With rev-vdW-DF2, we obtain for Mn2Ge2Se3Te (space group Pm) a volume of 22.2 Å³/atom.
Calculations on Na₃BN₂ (space group P2₁/c) (+1.6% biaxial strain in the (100) plane) with rev-vdW-DF2 yield a hole mass (harmonic mean over directions) of 3.683 m_e.
Calculations on FePtPdNi (space group Pmmm) with PET-OMat-S (machine-learned potential) yield a bulk modulus of 141 GPa.
Calculations on GaCoO₃ (space group Pm3̄m) with revPBE yield a magnetic moment of 0.25 μB/atom.
Calculations on TiMo₄ (space group R3̄m) (at 4 GPa) with r2SCAN yield a volume of 15.9 Å³/atom.
Calculations on ZrHfPd₂Si₄ (space group Pm) with PBEsol yield a formation energy of -0.57 eV/atom.
As measured, Pr2CuO4 (T', I4/mmm) at ambient pressure has a = 3.948 Å (single crystal). With PBE, we obtain for T′-praseodymium cuprate (at 2.5 GPa) a lattice constant a of 3.952 Å, a lattice constant c of 11.82 Å, a density of 7.362 g/cm³, a mean distance to the nearest neighbour of 2.179 Å, a shortest distance from Pr to its first shell of neighbours of 2.331 Å and a longest distance from Pr to its first shell of neighbours of 2.619 Å.
Calculations on Pd₂Ni₂SiGe₃ (space group Pm) (+1% biaxial strain in the (001) plane) with MACE-MPA-0 (machine-learned potential) yield a volume of 14.7 Å³/atom.
Calculations on ZnSiN2 (space group P3m1) (+3.6% biaxial strain in the (0001) plane, other dimensions held) with PBE0@PBE yield a theoretical smallest direct gap of 2.499 eV.
With PET-OMAD-S (machine-learned potential), we obtain for GaAlNP (space group P3m1) a volume of 15.0 Å³/atom.
Calculations on CdSnSSe (space group P4/mmm) (on the lattice of PbSnSSe) with MACE-MPA-0 (machine-learned potential) (remark: without LO-TO splitting) yield a highest zone-center phonon of 106 cm-1.
Calculations on lead titanium oxide (space group Amm2) with GW (G0W0@LDA) yield a theoretical band gap of 3.36 eV.
With PBE+D3, we obtain for a nanosheet of Bi₃SbSeSTe₄ (remark: doubtful) an electron affinity of 4.46 eV.
Calculations on ScBN2 (space group P4/mmm) with LDA yield a density of states within about 0.2 eV of the Fermi level of 0.168 states/eV per atom, a mean Fermi velocity of 4.602 10⁵ m/s, a shear modulus (Hill average) of 141.0 GPa, a Young's modulus (Hill average) of 351.1 GPa, an elastic constant C11 of 491.8 GPa and an elastic constant C12 of 56.46 GPa.
Calculations on InAlSb₂ (space group P3m1) (+0.5% biaxial strain in the (0001) plane) with RPBE yield an energy relative to the unstrained cell of 0.478 meV/atom and a mean in-plane stress, positive in tension of 0.431 GPa.
In the lab, MgO (rock-salt, Fm-3m) shows a band gap of 8.0 eV (approximate value). With GW (G0W0@PBE), we obtain for MgO (space group F-43m) a theoretical smallest direct gap of 5.562 eV.
With PBEsol, we obtain for In₇P₅As₂ (space group C2) (C2 order with 48% unlike pairs) (remark: doubtful: the gap is so narrow that the bands may be inverted) an electron effective mass of 0.02 m_e.
As measured, TaS2 (Fmm2) at ambient pressure has a volume of 35.06 Å³/atom (diffraction). Calculations on 3R-tantalum(IV) sulfide (at 2 GPa) with rev-vdW-DF2 yield a volume of 18.5 Å³/atom.
With SevenNet-l3i5 (machine-learned potential), we obtain for Hf₄VC₅ (space group R3̄m) a formation energy of -0.85 eV/atom.
With r2SCAN, we obtain for Cu₂ZnTiS₄ (space group Pmn2₁) a volume of 18.9 Å³/atom.
With PBEsol, we obtain for a nanosheet of hafnium nitride iodide (+1% biaxial strain in its plane) an energy relative to the unstrained cell of 2.686 meV/atom and a mean in-plane stress, positive in tension of 2.388 N/m.
Measurements on unstrained HgTe (F-43m) find a volume of 33.85 Å³/atom (diffraction). Calculations on mercuric telluride (space group P3₂21) (-0.5% biaxial strain in the (0001) plane) with LDA (remark: doubtful: it relaxed to a cell whose proportions differ from the given one's by over 8%) yield a volume of 26.5 Å³/atom.
With PET-MAD-S 1.6 (machine-learned potential), we obtain for GaAl₂As₃ (space group P3m1) a bulk modulus of 67 GPa.
Calculations on B₂NP (space group Pmm2) with PBE+D3(BJ) yield a hole mass (harmonic mean over directions) of 0.538 m_e.